formula & space group & system & theory & remark & result & lab value \\
\hline
GdOSn & P4/nmm, tetragonal & neutral Gd vacancy, 24-atom cell & r2SCAN & doubtful & density of states N(E) averaged over approximately E$_F$ ± 0.4 eV 0.294 states/eV per atom & - \\
(110)-oriented CoMgSc$_2$ surface & P4/mmm, tetragonal & 6.6 Å film & HSE06 & doubtful & workfunction 3.6 eV & - \\
TiSn4S10 & P-3m1 & Al substituting for Sn (site 2 of 2), 1 in 16 & rVV10 & - & net magnetic moment of the simulation cell (spin only) 0.997 μ_B; largest atomic spin magnetic moment 0.077 μ_B & - \\
AgAu$_3$Mg$_2$Y$_2$ & I4mm, tetragonal & - & r2SCAN+SOC & - & V/N 20 Å³/atom & - \\
AlB$_6$InN$_6$P$_2$ & C2, monoclinic & - & vdW-DF-cx & doubtful: it includes the strain energy of another functional's geometry & ΔH$_{mix}$ relative to AlB$_3$N$_3$P (Imm2) and InB$_3$N$_3$P (Imm2) -11.09 meV atom⁻¹ & - \\
NbSiSe & P4/nmm & As substituting for Si, 1 in 8 & MGGAC & - & density of states N(E) averaged over approximately E$_F$ ± 0.4 eV 0.378 states/eV per atom & - \\
As$_2$In$_4$NP & Pm, monoclinic & Zn dopant on an In site (site 1 of 4), 1 in 16 & r2SCAN & - & energy of substitution 0.5 eV & - \\
Pb$_2$Pd & I4/mcm, tetragonal & - & MACE-MPA-0 (machine-learned potential) & - & elastic tensor component C$_{44}$ 15.28 GPa; Poisson's ratio (Voigt–Reuss–Hill average) 0.367; polycrystalline longitudinal sound velocity 2.681 km s⁻¹; transverse elastic wave velocity in the polycrystal 1.228 km s⁻¹; elastic Debye temperature θ$_D$ 142.3 K & Debye temperature = 152 K (calorimetric, low-temperature specific heat) \\
Cd$_3$HgS$_8$Zn$_4$ & Pm, monoclinic & neutral F at an interstitial site, 32-atom cell, from the pure elements & PBEsol & - & ΔE$_f$ -1.3 eV & - \\
(100)-oriented CaHfO$_8$V$_2$ surface & I$\bar{4}$m2, tetragonal & 7.0 Å film & HSE06 & - & γ$_{surf}$ 0.4 J/m2 & - \\
I$_4$O$_3$W$_2$ & P$\bar{1}$, triclinic & Te dopant on an I site (site 3 of 3), 1 in 16 & r2SCAN+rVV10 & - & unit-cell parameter a 7.485 angstrom; cell length b 8.383 angstrom; unit cell dimension c 9.302 angstrom; average distance from the dopant atom to the nearest neighboring atom 2.545 angstrom; change in average atomic volume -0.360 % & - \\
tetradymite Bi$_2$STe$_2$ & - & Si dopant on a Bi site, 1 in 14 & SevenNet-0+D3(BJ) (machine-learned potential) & - & energy of substitution 0.9 eV & - \\
zincblende zinc oxide & - & Fe dopant on a Zn site, 1 in 16 & PBEsol & doubtful: the moment doesn't fit the electron count, so bands are partly filled on this k-mesh & theoretical max. energy gap near E$_F$ 0.270 eV; theoretical ε(lowest unoccupied) − ε(highest occupied) 0.000 eV & undoped ZnO (zinc blende, F-43m): band gap = 3.27 eV \\
C$_2$CdCoO$_6$ & R$\bar{3}$, rhombohedral & neutral F at an interstitial site, 40-atom cell & r2SCAN & - & net magnetic moment of the simulation cell (spin only) 13 μ_B; largest atomic spin magnetic moment 2.802 μ_B & - \\
(11$\bar{2}$0)-oriented B$_4$YZr surface & P6/mmm, hexagonal & 4.8 Å film & HSEsol & - & theoretical band gap E$_g$ 0.0 eV & - \\
UBC & Cmcm & - & SG4 & doubtful: it includes the strain energy of another functional's geometry & formation energy per atom -0.5 eV atom⁻¹ & - \\